Simulation summary

With DFT-PBEsol, we obtain for K2S (space group Fm-3m) a cell volume per atom of 32.6 Å^3/atom. Experiment gives it a volume of 33.65 Å³/atom (diffraction). Calculations on BeMoO4 (space group I-4) with DFT-PBEsol yield a D_calc of 2.373 g/cc, an average distance from each atom to its closest neighbor of 1.639 Å, a lattice parameter a of 5.509 Å, a lattice constant c of 7.791 Å and an average distance from the Mo site to its 4 nearest neighbors of 1.758 Å. With HSE06@PBE, we obtain for wurtzite AlN (space group P63mc) a calculated band-gap energy of 5.53 eV. In experiments on it, the band gap is 6.0 eV (wurtzite, 300 K). With DFT (LDA), we obtain for gamma-TiCu an enthalpy of formation of -0.15 eV per atom. As measured, TiCu (P4/nmm) has a formation enthalpy of -22.2 kJ/mol (powder, calorimetry). With DFT-PBEsol, we obtain for Ta₂WCu (space group P4/mmm) a DOS within ~0.2 eV of E_F of 0.859 states/eV per atom, an average band velocity magnitude at E_F of 3.194 10⁵ m/s, a polycrystalline shear modulus in the Voigt-Reuss-Hill approximation of 71.56 GPa, a Hill-averaged Young's modulus of 194.1 GPa, an elastic constant C11 of 323.4 GPa and an elastic constant C12 of 207.9 GPa. Calculations on AlGaP₂ (space group P-4m2) with DFT-PBEsol yield a cell volume per atom of 20.3 Å^3/atom. Calculations on Mo₂CAl (space group P-6m2) with DFT-r2SCAN yield an intrinsic resistivity at 300 K of 28.9 uOhm cm. With DFT-r2SCAN, we obtain for rutile-type IrO₂ an intrinsic resistivity at 300 K of 8.6 uOhm cm. In experiments on it, the resistivity is 49 μΩ cm (rutile, 300 K).